Calculated properties

We ran PET-OMAD-S (machine-learned potential) on CdAs in Pbca and found that its E_f is -0.05 eV per atom.
We ran DFT (r2SCAN) on a neutral missing Ag atom in sylvanite (AgAuTe4) (24-atom cell) and found that its average nearest-neighbor outward relaxation at the defect site is -0.063 Å and its max. displacement of host atoms is 0.185 Å.
We ran PET-OMat-S (machine-learned potential) on a neutral missing Hf atom in Zr2HfN3 in P-3m1 (36-atom cell, from the pure elements) and found that its ΔEf is 2.81 eV.
When a substitutional Pb impurity at the Ga site (site 2 of 2) in GaIn2N3 in Cm (25% Pb) is calculated with DFT (PBEsol), the lattice constant a is 12.77 Å, the b-axis lattice constant is 3.470 Å, the lattice parameter c is 8.210 Å, the doped-site bond distance d_avg, averaged over the 4 nearest neighbours is 2.240 Å and the relative change in volume per atom is 4.467 %.
We ran MACE-MPA-0 (machine-learned potential) on a neutral Te vacancy (site 2 of 6) in Mo2SeTe3 in P3m1 (36-atom cell, from the pure elements) (remark: doubtful: it includes the strain energy of another functional's geometry) and found that its ΔEf is 2.03 eV.
We ran PBE+D3(BJ) on Al substituting for Sn (site 1 of 2) in a sheet of CdSn3O4 (16.7% Al) (remark: doubtful) and found that its electron work function is 4.19 eV.
Experiment gives bulk ZrO2 (P21/c) a band gap of 5.5 eV. We ran DFT (PBE) on the (010) face of m-ZrO2 (5.2 Å film) and found that its calculated bandgap energy is 2.14 eV.
In the lab, HfSe2 (P-3m1) shows a = 3.748, c = 6.159 Å (octahedral coordination). We ran r2SCAN+D3(BJ) on 1T-HfSe2 and found that its lattice constant a is 3.752 Å and its lattice parameter c is 6.209 Å.
Experiment gives HfO2 (phase not stated) an electron affinity of 2.7 eV. We ran DFT (PBEsol) on the (001) face of monoclinic HfO2 (7.8 Å film) and found that its electron affinity is 3.02 eV.
When a neutral missing Si atom in Ge3Si in R3m (28-atom cell) is calculated with DFT (LDA), the calculated electronic gap between occupied and empty levels is 0.000 eV.
We ran DFT (PBE) on Al5PAs2Sb2 in Cm and found that its lattice constant a is 13.76 Å, its b-axis lattice constant is 4.156 Å and its lattice parameter c is 10.19 Å.
When N substituting for B in LaB12 in Fm-3m (8.33% N) is calculated with LDA+SOC, the DOS within ~0.4 eV of EF is 0.110 states/eV per atom.
When the (110) face of SnGeO4 in I4_1md (6.9 Å film) is calculated with HSE06@PBE, the calculated bandgap energy is 3.31 eV.
When a neutral missing O atom (site 2 of 3) in Al5LiO8 in Pmna (28-atom cell) is calculated with HSE06@PBE, the calculated widest gap in the density of states around EF is 3.759 eV and the calculated electronic gap between occupied and empty levels is 3.759 eV.
We ran WC on GaLaMg in P-62m and found that its DOS within ~0.4 eV of EF is 0.548 states/eV per atom.
We ran DFT (PBEsol) on the (001) face of fcc Ni (10.4 Å film) and found that its DOS within ~0.2 eV of EF is 1.671 states/eV per atom, its DOS spin polarization near EF is -79.94 % and its largest single-site spin moment (m_max) is 0.717 μ_B.